At the r²SCAN level, Na2CdSnS4 (C2, monoclinic) shows a formation energy of -1.0 eV/atom.
According to GGA-PBEsol, Rb3Ti3O(PO4)3(P2O7) (Pca2_1, orthorhombic) has a formation energy of -2.6 eV/atom.
In experiments on Ba2YCu3O7 (Pmmm), the formation enthalpy is -2660 kJ/mol (solution calorimetry). According to r2SCAN+D3, YBCO (Ba2YCu3O7) has a formation energy of -2.1 eV/atom.
At the revPBE+D3 level, monoclinic double perovskite Sr2YbNbO6 shows a formation energy of -3.0 eV/atom.
According to vdW-DF3-opt2, GdScO3 (Pnma) has a formation energy of -3.8 eV/atom.
Measurements on GdAs (Fm-3m) find a formation enthalpy of -74.4 kcal/mol (NaCl structure). At the BLYP level, GdAs (Fm-3m, cubic) shows a formation energy of -1.5 eV/atom.
According to B3LYP, BaNd2ZnO5 (I4/mcm, tetragonal) has a formation energy of -3.0 eV/atom.
When HfB2 (P6/mmm) is measured, the formation enthalpy is -326.4 kJ/mol. At the vdW-DF-cx level, AlB2-type HfB2 (P6/mmm, hexagonal) shows a formation energy of -1.1 eV/atom.